We ran rev-vdW-DF2 on Cu2PbSe5Sn (P3m1, No. 156) and found that its electronic DOS in a window of about ±0.2 eV centered on the Fermi energy is 0.635 states/eV per atom.

When ordered PbS0.5Se0.25Te0.25 (P3m1, No. 156) is calculated with DFT-PBEsol, the min. optical phonon freq. at Γ (imag. as negative) is 21.58 cm^-1.

We ran DFT-PBEsol on GeRb2Se3 (C2/m, No. 12) (-2.4% uniaxial deformation along [001]) and found that its average electron effective mass is 1.00 m_0.

We ran DFT-PBEsol on HfO8Ti2W (Pmmm, No. 47) (remark: doubtful) and found that its electronic DOS in a window of about ±0.4 eV centered on the Fermi energy is 0.408 states/eV per atom and its spin polarisation in the vicinity of the Fermi level is 27.80 %.

When GeS4Te (Cmmm, No. 65) is calculated with DFT-PBEsol, the ΔE_f is 0.10 eV atom⁻¹.

When AsHf4Ni (P4/mcc, No. 124) is calculated with DFT-PBE, the total magnetic moment per atom is 0.00 Bohr magnetons per atom.

When MoO4Te (Cmmm, No. 65) is calculated with PET-OMat-S (machine-learned potential) (remark: without LO-TO splitting), the ω_max(Γ) is 615 cm^-1.

We ran PET-OMat-S (machine-learned potential) on GeNi3PtSi3 (Pm, No. 6) and found that its VRH shear modulus G is 60.40 GPa and its VRH-averaged elastic modulus E is 160.6 GPa.

When Fe2Mn3Ni3 (P-4m2, No. 115) (constrained to the Fe2Pt3Ni3 lattice) is calculated with DFT-PBEsol, the electronic DOS in a window of about ±0.2 eV centered on the Fermi energy is 0.984 states/eV per atom, the spin polarisation in the vicinity of the Fermi level is -46.64 % and the largest atomic spin magnetic moment is 3.455 Bohr magnetons.

When Zr3GeO8 (Immm) (+2% uniaxial strain along [010], other dimensions held) is calculated with WC, the calculated band gap E_g is 1.93 eV.

When ZnIn2Se4 (Ama2) is calculated with PET-OMAD-S+D3(BJ) (machine-learned potential), the aggregate shear-wave velocity V_S is 1.863 km s⁻¹ and the Debye temperature derived from elastic moduli is 211.0 K.

We ran DFT-PBEsol on AlGaInN3 (P3m1, No. 156) and found that its calculated band gap E_g is 0.73 eV.

When CrMoN2 (P3m1, No. 156) (-1% uniaxial deformation along [1-100]) is calculated with DFT-PBE, the cell volume per atom is 9.2 Å³/atom.

As measured, CoF3Na (Pnma) has a volume of 11.83 Å³/atom (293 K, diffraction). When CaIrO3-type CoF3Na is calculated with PET-OMat-S (machine-learned potential), the cell volume per atom is 11.9 Å³/atom.

Experiment gives InN (P63mc) a volume of 15.39 Å³/atom (diffraction). When wurtzite indium(III) nitride is calculated with GFN1-xTB (tight binding), the cell volume per atom is 17.4 Å³/atom.

When Cd4PbSe5 (Imm2, No. 44) (biaxial ε_∥ = +0.75%, (010) plane) is calculated with DFT-PBE, the largest Se–ligand distance in the first coordination shell is 3.004 angstrom and the lattice strain perpendicular to the (010) planes is -0.835 %.

We ran GFN1-xTB (tight binding) on CSi3 (P-4m2, No. 115) (remark: without LO-TO splitting) and found that its ω_max(Γ) is 525 cm^-1.

When SrTiO3 (Pm-3m) at ambient pressure is measured, the density is 5.1 g/cm³ (synthetic, specific gravity). When SrTiO3 (perovskite, Pm-3m) at ambient pressure is measured, a = 3.905 Å (298 K, cubic or pseudocubic cell). We ran DFT-PBEsol on cubic STO (Pm-3m, No. 221) (at 4 GPa) and found that its a is 3.869 angstrom, its ρ_calc is 5.260 g/cm³, its average nearest-neighbor distance is 2.095 angstrom, its minimum first-shell coordination distance d_min of Ti is 1.935 angstrom, its largest Ti–ligand distance in the first coordination shell is 1.935 angstrom and its ΔV/V is -2.040 %.

When ordered PbS0.25Se0.75 (Pmm2, No. 25) is calculated with rev-vdW-DF2, the ρ_calc is 8.027 g/cm³, the average nearest-neighbor distance is 3.020 angstrom, the lattice parameter b is 12.23 angstrom, the c-axis lattice parameter is 4.311 angstrom and the ⟨d_NN⟩ (Pb site, 3-fold coordination) is 3.029 angstrom.

We ran DFT-PBEsol on InNPTl (R3m, No. 160) (at 3 GPa) and found that its a is 3.793 angstrom, its c-axis lattice parameter is 19.41 angstrom, its ρ_calc is 7.501 g/cm³, its average nearest-neighbor distance is 2.301 angstrom, its minimum first-shell coordination distance d_min of P is 2.487 angstrom and its largest P–ligand distance in the first coordination shell is 2.528 angstrom.

When Na3AuBr4 (I4/mmm) is calculated with DFT-PBE, the ΔE_f is -1.19 eV atom⁻¹.

When O6Si2Ti (C222, No. 21) (-2.4% uniaxial deformation along [010]) is calculated with DFT-r2SCAN, the cell volume per atom is 15.5 Å³/atom.

In experiments on CaTiO3 (orthorhombic perovskite, Pnma), the formation enthalpy is -1660.6 kJ/mol (298 K). We ran MACE-MPA-0 (machine-learned potential) on CaTiO3 (calcium titanium oxide) (P4mm, No. 99) and found that its ΔE_f is -3.26 eV atom⁻¹.

When Ca3I8Sn (P3m1, No. 156) (biaxial ε_∥ = +1%, (0001) plane) is calculated with rev-vdW-DF2, the lattice strain perpendicular to the (0001) planes is -0.839 %.